Calculated properties

monoclinic Ba4TiSnO8 in C2/m / WC / formation energy: -2.97 eV/atom
trigonal HfSnPtSe6 in P3m1 / PBE+D3(BJ) / formation energy: -0.68 eV/atom
monoclinic PdSeS in P21/c / DFT (LDA) (remark: doubtful: it includes the strain energy of another functional's geometry) / formation energy: -0.32 eV/atom
hexagonal IrNiGe in P63/mmc / MACE-MPA-0 (machine-learned potential) / formation energy: -0.16 eV/atom
orthorhombic Pt2GeSi in Pmm2 / DFT-PBEsol (remark: doubtful: it includes the strain energy of another functional's geometry) / formation energy: -0.38 eV/atom
Hf4VTa5Si6 in P3 / DFT (LDA) (remark: doubtful: it includes the strain energy of another functional's geometry) / formation energy: -0.64 eV/atom
MnGeO3 ilmenite / DFT-r2SCAN / formation energy: -1.94 eV/atom
tetragonal LaCrAsS in P4/nmm / DFT-PBEsol / formation energy: -1.01 eV/atom
tetragonal Sc2ZnPb in P4/mmm / TPSS (remark: doubtful: it includes the strain energy of another functional's geometry) / formation energy: -0.34 eV/atom
cubic ZrOSe in F-43m / DFT-r2SCAN / formation energy: -1.70 eV/atom
hexagonal Y2InGaSe6 in P-6m2 / MACE-MPA-0+D3(BJ) (machine-learned potential) / formation energy: -1.12 eV/atom
tetragonal KLi2AsO4 in I-42m / DFT-PBEsol / formation energy: -1.87 eV/atom
rhombohedral KNbO3 in R-3 / r2SCAN+D3(BJ)-ATM / formation energy: -2.77 eV/atom; vs lab value: KNbO3 (orthorhombic perovskite, Amm2): formation enthalpy -1336 kJ/mol (powder, 298 K, oxide melt solution calorimetry with thermochemical cycle)
cubic K2TaSbO6 in Fm-3m / AM05 / formation energy: -2.08 eV/atom
rhombohedral Ta3Al2C3Si2 in R3m / DFT-PBEsol / formation energy: -0.34 eV/atom
cubic ZrPtGe in F-43m / DFT-PBEsol / formation energy: -1.03 eV/atom
hexagonal Sc2AgSnN4 in P-6m2 / DFT (LDA) (remark: doubtful: it includes the strain energy of another functional's geometry) / formation energy: -0.80 eV/atom
orthorhombic RhPtO4 in Cmmm / DFT (LDA) (remark: doubtful: it includes the strain energy of another functional's geometry) / formation energy: -1.07 eV/atom
hexagonal GaBP2 in P-6m2 / rev-vdW-DF2 / formation energy: 0.46 eV/atom
hexagonal MgTlGe in P63mc / DFT-r2SCAN (remark: doubtful: it includes the strain energy of another functional's geometry) / formation energy: 0.15 eV/atom
trigonal LaYO3 in P-3m1 / MACE-MPA-0 (machine-learned potential) / formation energy: -3.60 eV/atom
trigonal AlBSb2 in P-3m1 / DFT (LDA) / formation energy: 0.35 eV/atom
orthorhombic Sr2OBr2 in Cmmm / DFT-PBE (remark: doubtful: it includes the strain energy of another functional's geometry) / formation energy: -2.28 eV/atom
hexagonal YGe2 in P6/mmm / BLYP / formation energy: -0.39 eV/atom
Sr2SnRuO6 in I4/m / DFT-r2SCAN (remark: doubtful: it includes the strain energy of another functional's geometry) / formation energy: -2.25 eV/atom
tetragonal Pb2ZrSnO6 in P4/mmm / DFT-PBEsol (remark: doubtful: it includes the strain energy of another functional's geometry) / formation energy: -2.07 eV/atom
tetragonal ZrTiO4 in P-4m2 / DFT-r2SCAN (remark: doubtful: it includes the strain energy of another functional's geometry) / formation energy: -3.44 eV/atom; vs lab value: ZrTiO4 (Pbcn): formation enthalpy -2024.1 kJ/mol (298 K)
tetragonal LaPd2As2 in I4/mmm / DFT-PBEsol (remark: doubtful: it includes the strain energy of another functional's geometry) / formation energy: -0.92 eV/atom
SnCdGe2P4 in Cm / WC (remark: doubtful: it includes the strain energy of another functional's geometry) / formation energy: 0.21 eV/atom
cubic In4SbN3 in P-43m / r2SCAN+D3(BJ)-ATM / formation energy: 0.20 eV/atom
tetragonal HgCl in I4/mmm / rev-vdW-DF2 / formation energy: -0.62 eV/atom; vs lab value: formation enthalpy -265.4 kJ/mol for Hg2Cl2 (calomel, 298.15 K)
trigonal BaCa2F6 in P-3m1, ordered P3m1 structure with 17% unlike-atom pairs / DFT-PBE (remark: doubtful: it includes the strain energy of another functional's geometry) / formation energy: -3.84 eV/atom